DFT results

Formula, Symmetry, Case, Method, Remark, Result, experiment
Ru2Re3WB9, "P6_3mc, #186", -, r²SCAN, -, formation energy -0.38 eV/atom, -
AlPt3O6, "P2_1/m, #11", -, r²SCAN, -, G 41 GPa; E 103 GPa, -
BaMo2O7, Pa-3, (110) surface, r²SCAN, -, γ_surf 0.28 J m-2, -
TeO2, "P-42_1m, #113", -, r²SCAN, -, phonon frequency ω of the strongest Raman-active mode with ω > 50 cm⁻¹ 674 1/cm; Raman scattering efficiency of the strongest peak above 50 cm⁻¹ 810.1 10⁻⁹ per cm and steradian; Raman efficiency summed over all non-longitudinal modes above 50 cm⁻¹ 1456.4 10⁻⁹ per cm and steradian; area fraction of the strongest peak in the Raman spectrum 56 %; highest Γ-point phonon frequency without LO–TO splitting 790 1/cm, "TeO2 (alpha-TeO2 tetragonal, P41212): highest zone-centre phonon 784 cm⁻¹ (single crystal, polarized Raman)"
Cs2Fr2Se, "R-3m, #166", -, isotropic Eliashberg theory in r2SCAN, -, Tc obtained from the isotropic Eliashberg equations with the r²SCAN functional 0.0 K, -
MoLiO2, "P-1, #2", -, HSE06, -, average volume per atom 9.1 Å^3/atom, -
WAl2Cl2, "I4/mmm, #139", -, r²SCAN, -, "integrated solar absorptance A_sol of an optically flat surface 63 %; T_vis (daylight, 200 nm thick film) 0.00 %; plasmonic quality factor −ε1/ε2 at 555 nm 0.00; reflectivity at 555 nm 31 %", -
Al3CdCuSb4, "P-43m, #215", -, HSE06, -, calculated band gap 0.00 eV, -
PtCoNaO4, "Pmmn, #59", -, r²SCAN, -, K0 91 GPa, -
Na2ZnSnS4, Pc, no spin, r2SCAN+rVV10, -, average volume per atom 24.3 Å^3/atom, -
ordered ZnSe0.75S0.25, "P-43m, #215", -, r2SCAN+rVV10, -, average volume per atom 21.6 Å^3/atom, -
α-Al2O3, -, -, r²SCAN, -, ε(0) 9.9, "static permittivity 9.9 (ceramic, 99% alumina)"
IrCoGd2B4, "P2_1/m, #11", -, r2SCAN+rVV10, -, total magnetic moment per atom 0.00 Bohr magnetons per atom, -
Al2MgTe4, "I-4, #82", -, "Meep, on r2SCAN+rVV10 with the gap of HSE06", -, WGP ER (λ = 248 nm) 45.1 dB; TM transmittance of the wire-grid polarizer at 248 nm 33 %, -
Ga5Lu3O12, "Ia-3d, #230", -, r2SCAN+rVV10, -, average volume per atom 11.2 Å^3/atom, -
wurtzite InAs, P63mc, -, HSE06, -, calculated lowest direct bandgap 0.47 eV, "InAs (wurtzite, P63mc): band gap 0.44 eV (nanostructure, 300 K, polarized photocurrent spectroscopy)"
V2MgO3, "P-3m1, #164", "temperature: 300, mass of: Mg, mass: 50.9", "Boltzmann equation in r2SCAN+U, with Mg's mass set to 50.9", without scattering by spins, "directionally averaged κL at room temperature from the r2SCAN+U phonon BTE with one element's mass altered 26.89 W/m·K; κL along the highest-κL direction with one element's mass modified (BTE, r²SCAN+U, 300 K) 28.28 W/m·K; lattice thermal conductivity along the least conductive direction at room temperature (BTE, r2SCAN+U, atomic mass of one element modified) 24.12 W/m·K; ratio of κph in the most conductive direction to that in the least conductive at room temperature with one element assigned a different mass (BTE, r2SCAN with Hubbard U) 1.17; mean lattice thermal conductivity κl at room temperature with all elements monoisotopic and one assigned a different mass (Boltzmann transport, r2SCAN with a Hubbard U) 27.79 W/m·K; κ_lat(300 K) along the a axis from the BTE with r2SCAN+U force constants and mass substitution on one element 28.28 W/m·K", -
Ni2Fe2Ta3Mg2Sr2Sb3As2S2, "I-4m2, #119", -, r²SCAN, -, theoretical density 7.30 g/cc; cohesive energy per atom 4.64 eV/atom; electronic DOS g(EF) 0.107 per eV per atom, -
spinel Ga2ZnO4, -, temperature: 300, HSE06, -, "κph at room temperature along the most thermally conductive direction, from the BTE at the HSE06 level 23.35 W/m·K; direction-averaged LTC in the isotopically pure limit at room temperature (phonon BTE at the HSE06 level) 23.71 W/m·K; 4ph share of the total scattering rate of heat-carrying phonons at room temperature (HSE06 phonon BTE) 4.1 %; κ-weighted median phonon MFP (HSE06, BTE, 300 K) 182.0 nm; lattice thermal conductivity κa at room temperature (Boltzmann transport, HSE06 hybrid functional) 23.35 W/m·K; lattice contribution to the thermal conductivity along b at room temperature (Boltzmann transport, HSE06 hybrid functional) 23.35 W/m·K", "thermal conductivity 22.13 W/(m K) (spinel, single crystal, 298 K)"
CuCaOI2, "P-3m1, #164", -, r2SCAN+rVV10, -, theoretical density 4.90 g/cc; energy relative to competing phases 266 meV per atom; cohesive energy per atom 3.59 eV/atom, -
RuP(101) surface, "P-1, #2", -, r²SCAN, perhaps lowered by a distortion, γ_surf 1.52 J m-2, -
(BF3)(CF4)2(SeF4), P1, -, r2SCAN+D4, -, theoretical density 2.45 g/cc; energy relative to competing phases 20 meV per atom, -
Li2C2, "P6_3/mmc, #194", -, r2SCAN+rVV10, -, formation energy 0.03 eV/atom, "Li2C2 (orthorhombic, Immm): formation enthalpy -59.5 kJ/mol (298.15 K)"
Sn2Na4Sb2IBr, "R3m, #160", temperature: 300, Boltzmann equation in r2SCAN+rVV10, -, "direction-averaged lattice contribution to the thermal conductivity at room temperature from Boltzmann transport theory at the r2SCAN level 0.98 W/m·K; r2SCAN BTE phonon thermal conductivity κph in the direction of poorest heat conduction at room temperature 0.58 W/m·K; κL,max/κL,min at room temperature (r2SCAN, BTE) 2.04; mean ratio of phonon line width to phonon frequency at room temperature (DFT-BTE, r2SCAN) 6.06 %; ratio of coherence conductivity κc to total lattice thermal conductivity κL at room temperature (BTE with the r2SCAN functional) 13.98 %", -
PdBr2, "P2_1/c, #14", -, r²SCAN, -, formation energy -0.43 eV/atom, formation enthalpy -104 kJ/mol
CuTaSi(112) surface, "I4/mmm, #139", -, r²SCAN, -, electron work function 4.75 eV, -
SnHfO3, "R3m, #160", -, HSE06, -, calculated band gap 3.76 eV, -
Ba3Ge4Si2, P31m, -, r²SCAN, -, average volume per atom 27.2 Å^3/atom, -
ScHfOs2, Fm-3m, -, r²SCAN, -, G 103 GPa; E 265 GPa, -
AlPtSc(112) surface, "Pnma, #62", -, r²SCAN, -, electron work function 4.12 eV, -
FeCoB2, Pmc21, (112) surface, r²SCAN, -, γ_surf 2.43 J m-2, -
TcReW2(221) surface, "Fm-3m, #225", -, PBEsol, -, γ_surf 3.34 J m-2, -